Calculated properties

Compound, Space group, Functional, Result, measured
CsUBS4, #11, r2SCAN, "electrons per atom (filled shells, S 3p) 4.5; band centre from the valence band top (filled shells, S 3p) -2.81 eV", -
Ca8Fe3N8, #12, r2SCAN, magnetic moment 0.11 μB per atom, -
TiVMn2, P4/mmm, r2SCAN, resistivity times mean free path along worst axis 10.9 ×10⁻¹⁶ Ω m²; spin polarisation of current -18 %, -
Rb2Y2NpS6, #12, r²SCAN+rVV10 shifted to the HSE06 gap, onset of direct absorption at 1 per μm 3.23 eV; calculated onset above band gap 0.18 eV; onset of direct absorption at 10 per μm 4.03 eV; direct absorption at 589 nm 0.00 per μm; efficiency of an ideal solar cell 0.5 μm thick by direct absorption 1.6 %, -
Ce5PrN6, #12, r2SCAN, resistivity times mean free path along worst axis 23.3 ×10⁻¹⁶ Ω m²; spin polarisation of current -61 %, -
Sr2SnO4, #64, r2SCAN, mean Bader basin volume (Sr) 17.1 Å³; mean Bader basin volume (Sn) 9.4 Å³; mean Bader basin volume (O) 15.1 Å³, -
La2Pd2SbP, #187, r2SCAN, bulk modulus 93 GPa, -
BaNiO3-type BaTiS3, -, HSE06, calculated band gap 0.14 eV, band gap = 0.27 eV (lowest infrared absorption edge)
ScRhP, #62, r2SCAN, formation energy -1.40 eV per atom, -
BiIn2S4, #74, r²SCAN+rVV10, unscreened plasma energy of free electrons 3.17 eV; least unscreened plasma energy over polarisations 2.75 eV; lowest plasmon 1.19 eV; width of clear window above plasmon 0.00 eV; sunlight absorbed by an opaque piece 70 %; daylight through a 10 nm film 69 %, -
ZnIn2Cl4, #11, r²SCAN+rVV10, "electrons per atom (filled shells, Zn 3d) 10; band centre from the valence band top (filled shells, Zn 3d) -6.15 eV; electrons per atom (filled shells, In 5s) 1.9; band centre from the valence band top (filled shells, In 5s) -1.98 eV; electrons per atom (filled shells, In 5p) 0.8; electrons per atom (filled shells, Cl 3p) 5.5", -
Cs2Gd2Se3S, #156, r²SCAN+rVV10, electron effective mass 0.57 electron masses, -